DFT results

trigonal TaMoSSe3 in P3m1 (-1% biaxial strain in the (0001) plane) was studied in DFT (LDA), where its density of states within about 0.2 eV of the Fermi level equals 0.450 states/eV per atom.

MgZnO2 in C2/c was studied in MACE-MPA-0 (machine-learned potential), where its volume equals 9.9 Å³/atom.

Within SevenNet-l3i5 (machine-learned potential), monoclinic ordered Sn0.5Si0.5O2 in C2 is found to have an energy of formation of -2.03 eV/atom.

A nanosheet of SbAlSe2Te was studied in DFT (PBE), where its mean distance to the nearest neighbour equals 2.684 Å, its height between the outermost atoms equals 6.829 Å, its lattice constant a equals 3.952 Å, its lattice constant b equals 7.016 Å and its mean distance from the Al site to its 3 nearest neighbours equals 2.534 Å.

Within DFT (r2SCAN), double perovskite MgPb2TeO6 in Fm-3m (+1.5% biaxial strain in the (001) plane, other dimensions held) is found to have a mean electron mass of 0.48 m_e.

triclinic NaMnO2 in P-1 (+1% uniaxial strain along [001]) was studied in HSE03, where its largest spin moment on one atom equals 3.301 μB. In the lab, unstrained NaMnO2 (P-1) shows an ordered moment of 2.92 μB (for Mn, neutron powder diffraction).

Within DFT (r2SCAN), NaCl-type CsBr (-1.5% biaxial strain in the (001) plane) is found to have an energy relative to the unstrained cell of 2.468 meV/atom and a mean in-plane stress, positive in tension of -0.540 GPa.

hexagonal NaPt3Al in P6/mmm was studied in SevenNet-0 (machine-learned potential), where its energy of formation equals -0.62 eV/atom.

trigonal Mg3Hg2ZnTe6 in P3m1 was studied in PET-MAD-S 1.6 (machine-learned potential), where its lowest optical phonon at the zone centre (negative if imaginary) equals 13.77 cm⁻¹.

Within rSCAN, Cu3NbTe2S2 in Cmm2 is found to have a mean electron mass of 0.96 m_e.

monoclinic Hf5Nb3N8 in P2/m was studied in DFT (PBEsol), where its density of states within about 0.4 eV of the Fermi level equals 0.319 states/eV per atom.

Within revPBE, trigonal TiNb2CN2 in P-3m1 is found to have a density of states within about 0.2 eV of the Fermi level of 0.440 states/eV per atom.

cubic ordered Al0.25Ga0.75N in Pm-3m was studied in SevenNet-0 (machine-learned potential), where its shear modulus (Hill average) equals 107.1 GPa, its Young's modulus (Hill average) equals 285.7 GPa, its elastic constant C11 equals 340.2 GPa, its elastic constant C12 equals 260.7 GPa, its elastic constant C44 equals 202.3 GPa and its Poisson's ratio (Hill average) equals 0.334.

trigonal NbMoN2 in P-3m1 (-2% uniaxial strain along [0001]) was studied in DFT (PBEsol), where its lattice constant a equals 2.880 Å, its lattice constant c equals 5.602 Å, its density equals 8.948 g/cm³, its mean distance to the nearest neighbour equals 2.165 Å, its shortest distance from Nb to its first shell of neighbours equals 2.193 Å and its longest distance from Nb to its first shell of neighbours equals 2.193 Å.

rhombohedral Ga3Al4P4As3 in R3m was studied in MACE-MPA-0 (machine-learned potential) (remark: without LO-TO splitting), where its top optical phonon equals 413 cm-1.

Within DFT (PBE), orthorhombic Cs4AgInH8 in Cmmm is found to have a lattice constant a of 8.860 Å, a lattice constant b of 8.913 Å, a lattice constant c of 9.781 Å, a density of 3.278 g/cm³ and a mean distance to the nearest neighbour of 2.196 Å.